Simulation summary

We ran HSE06@PBE on ZnSiN2 in R3m, #160 and found that its calculated widest gap near the Fermi level is 2.209 eV and its calculated gap between filled and empty levels is 2.209 eV. Experiment gives bulk GeS0.5Se0.5 (alloy, Pnma) a band gap of 1.28 eV (optical absorption). When an isolated sheet of ordered GeS0.5Se0.5 in P21/m, #11 (1 layer) is calculated with rev-vdW-DF2, the calculated band gap is 1.30 eV. We ran DFT (PBEsol) on the (11-20) surface plane of HfMoN2 in P-6m2, #187 (7.3 Å film) and found that its work function is 4.10 eV. We ran DFT-LDA on the (010) surface plane of HfWO4 in Cmmm, #65 (3.5 Å film) and found that its work function is 5.00 eV. When the (100) surface plane of TiIrO4 in Cmmm, #65 (12.8 Å film) is calculated with DFT (PBEsol), the surface energy is 1.44 J/m². We ran DFT-LDA on an isolated sheet of Sb2SeTe2 in R3m, #160 (3 layers) (remark: doubtful) and found that its ionization potential is 5.52 eV. When TiMoCu2 in Pmn21, #31 is calculated with EAM (force field), the volume is 14.6 Å³ per atom. When the (11-20) surface plane of PbSnTe2 in R-3m, #166 (8.9 Å film) is calculated with DFT-LDA, the ionization potential is 4.73 eV. When the (010) surface plane of ZrVSe4 in Pc, #7 (6.3 Å film) is calculated with r2SCAN meta-GGA, the largest spin moment on one atom is 1.156 μB. We ran DFT-LDA on Ta_Sn in SnPtTe4 in P2/m, #10 (1 in 4) and found that its density of states within about 0.4 eV of the Fermi level is 0.488 states/eV per atom. When YSbI6 in R3, #146 is calculated with r²SCAN+D3(BJ), the volume is 42.4 Å³ per atom. We ran DFT (PBE) on an isolated sheet of InSbSe3 and found that its lattice constant a is 4.052 Å and its height between the outermost atoms is 6.604 Å. When WN (phase not stated) is measured, the work function is 5 eV. When the (10-10) surface plane of WN in P63mc, #186 (5.0 Å film) is calculated with DFT (PBE), the work function is 5.07 eV. When Cu_Ag in KMo2AgC2 in P-6m2, #187 (1 in 4) is calculated with DFT (PBE), the density of states within about 0.4 eV of the Fermi level is 0.660 states/eV per atom. In the lab, bulk HfO2 (monoclinic, P21/c) shows a smallest direct gap of 5.61 eV (powder, 300 K, diffuse reflectance). When the (100) surface plane of t-HfO2 (8.9 Å film) is calculated with rev-vdW-DF2, the calculated smallest direct gap is 3.341 eV. We ran DFT (PBE) on Ba_Rb (site 2 of 3) in Rb3CuO2 in P21/c, #14 (1 in 12) (remark: doubtful: it includes the strain energy of another functional's geometry) and found that its substitution energy is -0.47 eV. When ordered Si0.5Sn0.5 in P63/mmc, #194 is calculated with PET-OMat-S (machine-learned potential), the volume is 27.9 Å³ per atom. When the (010) surface plane of RuNiSi2 in Pmn21, #31 (5.5 Å film) is calculated with SevenNet-0 (machine-learned potential), the surface energy is 1.88 J/m². When the (001) surface plane of rock-salt AgCl (8.4 Å film) is calculated with DFT-LDA (remark: doubtful: it includes the strain energy of another functional's geometry), the surface energy is 0.36 J/m². When Nb_Hf in cubic Laves phase HfZn2 (1 in 8) is calculated with r2SCAN meta-GGA (remark: doubtful), the density of states within about 0.4 eV of the Fermi level is 0.821 states/eV per atom. We ran DFT (PBEsol) on Na2TeO3 in P-3, #147 and found that its static permittivity is 9.0. We ran vdW-DF on As substituting for Ge (next to 2 Ni, 3 Pd and 1 Pt) in PtPd2NiGe4 in Pm (25% As) and found that its density of states within about 0.4 eV of the Fermi level is 0.383 states/eV per atom. We ran optB86b-vdW on NiSi2P3 in Imm2, #44 (remark: doubtful: it includes the strain energy of another functional's geometry) and found that its energy of formation is -0.28 eV per atom. When a sheet of MoReSe4 in Cm (1 layer) is calculated with PBE+D3(BJ), the density of states within about 0.2 eV of the Fermi level is 0.429 states/eV per atom.